{"formula": "MnNi2Cu(100)", "sg": "I4/mmm", "case": "7.2 Å slab", "xc": "HSE06 hybrid DFT", "magnetization M [μ_B/atom]": 1.35}
{"formula": "Hf2TiS4Se2", "sg": "P-3m1", "xc": "MACE-MPA-0+D3(BJ) (machine-learned potential)", "C44 [GPa]": 9.51, "Voigt-Reuss-Hill Poisson ratio ν_VRH": 0.257}
{"formula": "TaTi2C2Si", "sg": "P-3m1", "case": "neutral N interstitial, relative to the pure elements, supercell of 48 atoms", "xc": "PET-OMat-S (machine-learned potential)", "E_form [eV]": -0.71}
{"formula": "In4NP3", "sg": "Pmm2", "case": "Si-for-N substitution, 1 out of 4", "xc": "r2SCAN meta-GGA", "substitution energy E_sub [eV]": 0.73}
{"formula": "Ag4Al3", "sg": "R3m", "xc": "DFT-LDA", "remark": "doubtful", "N(E) within ~0.2 eV of E_F [states/eV per atom]": 0.346}
{"formula": "NaHf2N3", "sg": "P-3m1", "case": "Sr substituting for Na, 1 in 4", "xc": "HSE06 hybrid DFT", "remark": "doubtful: it includes the strain energy of another functional's geometry", "substitution energy E_sub [eV]": -0.23}
{"formula": "Mg2SiO4", "sg": "P-3m1", "expt.": "Mg2SiO4 (Pnma): volume = 10.31 Å³/atom (77 K, diffraction)", "xc": "r2SCAN meta-GGA", "volume [A^3/atom]": 10.4}
{"formula": "Hf3S5Te", "sg": "P3m1", "case": "Bi-for-Te substitution, 1 out of 4", "xc": "HSE06+D3(BJ)", "remark": "doubtful", "N(E) within ~0.4 eV of E_F [states/eV per atom]": 0.183}
{"formula": "wolframite-type MgMoO4", "sg": "P2/c", "case": "(010) surface, 11.4 Å film", "xc": "r2SCAN+D3(BJ)-ATM", "valence band maximum below the vacuum level [eV]": 7.16}
{"formula": "PdIn2", "sg": "I4/mcm", "case": "neutral In antisite on the Pd site, calculated in a cell of 24 atoms", "xc": "WC", "N(E) within ~0.4 eV of E_F [states/eV per atom]": 0.412}
{"formula": "B6Sb", "sg": "R-3m", "xc": "DFT (PBEsol)", "enthalpy of formation [eV atom⁻¹]": 0.03}
{"formula": "Sc2AlSi2", "sg": "Immm", "case": "neutral Al vacancy, 40-atom cell", "xc": "r2SCAN meta-GGA", "N(E) within ~0.4 eV of E_F [states/eV per atom]": 0.472}
{"formula": "BiIn3Sb2Te9", "sg": "P1", "case": "neutral Bi antisite on the In site (site 1 of 3), relative to the pure elements, supercell of 30 atoms", "xc": "rVV10", "E_form [eV]": 0.05}
{"formula": "ordered Mg0.5Zn0.5O(001)", "sg": "I41/amd", "case": "10.6 Å slab", "xc": "DFT (PBEsol)", "EA [eV]": 3.15}
{"formula": "CaMgLaAg(110)", "sg": "P4mm", "case": "10.6 Å slab", "xc": "DFT (PBEsol)", "vacuum work function [eV]": 3.07}
{"formula": "rock-salt TiC", "sg": "Fm-3m", "case": "Ca-for-Ti substitution, 1 out of 16", "xc": "r2SCAN meta-GGA", "substitution energy E_sub [eV]": 5.75}